SrYLuH8 [Pmm2], 2 + 2 superlattice / r²SCAN / density: 3.822 g/cm³ / mean distance to the nearest neighbour: 2.209 Å / lattice constant a: 5.183 Å / lattice constant b: 5.814 Å / lattice constant c: 10.37 Å / mean distance from Y to its 8 nearest neighbours: 2.222 Å
tetragonal LaFeGe3 [I4mm, No. 107] / PBEsol / density: 7.498 g/cm³ / mean distance to the nearest neighbour: 2.453 Å / lattice constant a: 4.302 Å / lattice constant c: 9.876 Å / mean distance from La to its 17 nearest neighbours: 3.278 Å [measured: a = 4.368 Å (single crystal, 300 K, single-crystal X-ray diffraction)]
monoclinic In4HgSeTeS [Pm, No. 6], 2 + 2 superlattice / r²SCAN / density: 6.988 g/cm³ / mean distance to the nearest neighbour: 2.860 Å / lattice constant a: 7.393 Å / lattice constant b: 4.113 Å / lattice constant c: 14.24 Å / β of the conventional cell: 99.46 °
cubic ordered Ta0.5Nb0.5Co2 [F-43m, No. 216], 1 + 1 superlattice / PBEsol / density: 11.58 g/cm³ / mean distance to the nearest neighbour: 2.478 Å / lattice constant a: 6.636 Å / mean distance from Ta to its 16 nearest neighbours: 2.781 Å / mean distance from Nb to its 16 nearest neighbours: 2.782 Å
trigonal HfVTe4 [P-3m1, No. 164], 1 + 1 superlattice / rVV10 / density: 7.100 g/cm³ / mean distance to the nearest neighbour: 2.834 Å / lattice constant a: 3.888 Å / lattice constant c: 13.22 Å / mean distance from Hf to its 6 nearest neighbours: 2.899 Å / mean distance from V to its 6 nearest neighbours: 2.768 Å
GdLuTi4Ir4 [P4/mmm], 1 + 1 superlattice / PBEsol / density: 11.49 g/cm³ / mean distance to the nearest neighbour: 2.652 Å / lattice constant a: 4.184 Å / lattice constant c: 10.66 Å / mean distance from Lu to its 16 nearest neighbours: 3.293 Å / mean distance from Gd to its 16 nearest neighbours: 3.317 Å
cubic Cu3AsSe4 [P-43m, No. 215] / r²SCAN / density: 5.622 g/cm³ / mean distance to the nearest neighbour: 2.395 Å / lattice constant a: 5.559 Å / mean distance from Se to its 4 nearest neighbours: 2.408 Å [measured: Cu3AsSe4 (I-42m): density = 5.61 g/cm³]
monoclinic ordered Ta0.5Nb0.5SeS [Cm, No. 8], 1 + 1 superlattice / r²SCAN+D3(BJ) / density: 6.553 g/cm³ / mean distance to the nearest neighbour: 2.504 Å / lattice constant a: 24.86 Å / lattice constant b: 3.427 Å / lattice constant c: 5.921 Å / β of the conventional cell: 95.01 °
monoclinic BaEuZn4Si3Ge [Cm, No. 8], 2 + 2 superlattice / PBEsol / density: 6.202 g/cm³ / mean distance to the nearest neighbour: 2.620 Å / lattice constant a: 10.12 Å / lattice constant b: 6.141 Å / lattice constant c: 12.19 Å / β of the conventional cell: 90.02 °
orthorhombic ZrHfCrSe [Amm2, No. 38], 1 + 1 superlattice / r²SCAN (remark: doubtful: a missing or small moment may come from starting with too little spin, or none) / density: 9.394 g/cm³ / mean distance to the nearest neighbour: 2.601 Å / lattice constant a: 8.303 Å / lattice constant b: 3.482 Å / lattice constant c: 9.798 Å / mean distance from Hf to its 10 nearest neighbours: 2.911 Å
AgAuGa2S4 [I-4], 1 + 1 superlattice / PBEsol / density: 5.612 g/cm³ / mean distance to the nearest neighbour: 2.356 Å / lattice constant a: 5.640 Å / lattice constant c: 10.65 Å / mean distance from Ag to its 4 nearest neighbours: 2.494 Å / mean distance from Au to its 4 nearest neighbours: 2.485 Å
NiGe [P6/mmm] / PBEsol / density: 7.901 g/cm³ / mean distance to the nearest neighbour: 2.428 Å / lattice constant a: 4.949 Å / lattice constant c: 3.905 Å / mean distance from Ni to its 10 nearest neighbours: 2.452 Å
rhombohedral Hg4SrBiAs [R3m, No. 160], 1 + 1 superlattice / r²SCAN / density: 9.952 g/cm³ / mean distance to the nearest neighbour: 3.020 Å / lattice constant a: 5.160 Å / lattice constant c: 25.48 Å / mean distance from As to its 11 nearest neighbours: 3.240 Å / mean distance from Bi to its 11 nearest neighbours: 3.380 Å
tetragonal Co2ZrGe2 [I4/mmm, No. 139] / r²SCAN / density: 8.193 g/cm³ / mean distance to the nearest neighbour: 2.418 Å / lattice constant a: 3.794 Å / lattice constant c: 9.977 Å / mean distance from Ge to its 5 nearest neighbours: 2.316 Å
monoclinic MoTaO4 [P2/m, No. 10] / r²SCAN+D3(BJ) / density: 7.323 g/cm³ / mean distance to the nearest neighbour: 2.013 Å / lattice constant a: 4.485 Å / lattice constant b: 3.161 Å / lattice constant c: 5.455 Å / β of the conventional cell: 91.61 °
orthorhombic ScNiZn [Imma, No. 74] / r²SCAN / density: 6.274 g/cm³ / mean distance to the nearest neighbour: 2.626 Å / lattice constant a: 5.021 Å / lattice constant b: 5.097 Å / lattice constant c: 6.992 Å / mean distance from Ni to its 12 nearest neighbours: 2.725 Å
orthorhombic MnCu [Pmmm, No. 47], 1 + 1 superlattice / PBEsol / density: 8.697 g/cm³ / mean distance to the nearest neighbour: 2.244 Å / lattice constant a: 2.387 Å / lattice constant b: 4.228 Å / lattice constant c: 6.725 Å / mean distance from Mn to its 11 nearest neighbours: 2.535 Å
trigonal Cu2Zn2Ge [P-3m1, No. 164] / r²SCAN / density: 7.609 g/cm³ / mean distance to the nearest neighbour: 2.452 Å / lattice constant a: 4.061 Å / lattice constant c: 5.050 Å / mean distance from Cu to its 11 nearest neighbours: 2.591 Å
tetragonal Ir4Co3Ni3 [P4/mmm, No. 123], 1 + 1 superlattice / PBEsol / density: 15.61 g/cm³ / mean distance to the nearest neighbour: 2.525 Å / lattice constant a: 2.612 Å / lattice constant c: 17.49 Å / mean distance from Ni to its 12 nearest neighbours: 2.561 Å / mean distance from Co to its 12 nearest neighbours: 2.556 Å
cubic barium zirconium oxide / PBEsol / density: 6.277 g/cm³ / mean distance to the nearest neighbour: 2.264 Å / lattice constant a: 4.182 Å / mean distance from Zr to its 6 nearest neighbours: 2.091 Å [measured: density = 6.26 g/cm³ (cubic, theoretical (X-ray) density), a = 4.185 Å (cubic)]
InSn [P4/mmm], 3 + 3 superlattice / PBEsol / density: 7.438 g/cm³ / mean distance to the nearest neighbour: 3.242 Å / lattice constant a: 3.916 Å / lattice constant c: 10.20 Å / mean distance from Sn to its 10 nearest neighbours: 3.270 Å / mean distance from In to its 10 nearest neighbours: 3.289 Å
orthorhombic ordered Zr0.5Ti0.5PtSi2 [Amm2, No. 38], 1 + 1 superlattice / r²SCAN / density: 8.351 g/cm³ / mean distance to the nearest neighbour: 2.451 Å / lattice constant a: 3.861 Å / lattice constant b: 3.679 Å / lattice constant c: 17.96 Å / mean distance from Zr to its 10 nearest neighbours: 2.910 Å
MnCrS4 [P-3m1], 2 + 2 superlattice / rev-vdW-DF2 / density: 4.045 g/cm³ / mean distance to the nearest neighbour: 2.277 Å / lattice constant a: 3.050 Å / lattice constant c: 23.97 Å / mean distance from Cr to its 6 nearest neighbours: 2.289 Å / mean distance from Mn to its 6 nearest neighbours: 2.266 Å
tetragonal Fe3Pd2Pt2Ni [I4mm, No. 107], 1 + 1 superlattice / PBEsol / density: 13.07 g/cm³ / mean distance to the nearest neighbour: 2.629 Å / lattice constant a: 3.790 Å / lattice constant c: 14.68 Å / mean distance from Pd to its 12 nearest neighbours: 2.650 Å / mean distance from Pt to its 12 nearest neighbours: 2.653 Å
tetragonal ordered ScIr2Sn0.5Ge0.5 [P4/nmm, No. 129], 2 + 2 superlattice / r²SCAN / density: 13.77 g/cm³ / mean distance to the nearest neighbour: 2.737 Å / lattice constant a: 4.218 Å / lattice constant c: 14.23 Å / mean distance from Sn to its 12 nearest neighbours: 2.867 Å / mean distance from Ge to its 12 nearest neighbours: 2.802 Å
Y2CrFeIn [Pmmm], 1 + 1 superlattice / r²SCAN / density: 6.280 g/cm³ / mean distance to the nearest neighbour: 2.598 Å / lattice constant a: 3.463 Å / lattice constant b: 4.482 Å / lattice constant c: 13.64 Å / mean distance from Fe to its 2 nearest neighbours: 2.108 Å
orthorhombic Zr3GaC [Cmcm, No. 63] / r²SCAN / density: 6.620 g/cm³ / mean distance to the nearest neighbour: 2.418 Å / lattice constant a: 3.424 Å / lattice constant b: 11.54 Å / lattice constant c: 9.028 Å / mean distance from C to its 6 nearest neighbours: 2.312 Å
orthorhombic WHfS4 [Cmm2, No. 35] / r²SCAN+D3(BJ) / density: 6.789 g/cm³ / mean distance to the nearest neighbour: 2.441 Å / lattice constant a: 3.310 Å / lattice constant b: 12.43 Å / lattice constant c: 5.831 Å / mean distance from Hf to its 6 nearest neighbours: 2.522 Å
orthorhombic Rh4Co2Al3Pt3 [Cmmm, No. 65], 1 + 1 superlattice / PBEsol / density: 12.32 g/cm³ / mean distance to the nearest neighbour: 2.527 Å / lattice constant a: 3.898 Å / lattice constant b: 11.69 Å / lattice constant c: 7.070 Å / mean distance from Al to its 8 nearest neighbours: 2.548 Å
Ta2Nb2Mn3Fe [Pmm2], 4 + 4 superlattice / PBEsol / density: 11.52 g/cm³ / mean distance to the nearest neighbour: 2.611 Å / lattice constant a: 3.028 Å / lattice constant b: 4.280 Å / lattice constant c: 17.08 Å / mean distance from Nb to its 8 nearest neighbours: 2.621 Å
monoclinic ordered TiSi0.5Ge0.5 [P21/c, No. 14], 2 + 2 superlattice / r²SCAN / density: 5.314 g/cm³ / mean distance to the nearest neighbour: 2.503 Å / lattice constant a: 7.370 Å / lattice constant b: 5.052 Å / lattice constant c: 6.595 Å / β of the conventional cell: 90.04 °
tetragonal ordered Fe3Si0.5Ge0.5 [P-4m2, No. 115], 2 + 2 superlattice / PBEsol / density: 8.000 g/cm³ / mean distance to the nearest neighbour: 2.300 Å / lattice constant a: 4.488 Å / lattice constant c: 8.980 Å / mean distance from Si to its 12 nearest neighbours: 2.496 Å / mean distance from Ge to its 12 nearest neighbours: 2.523 Å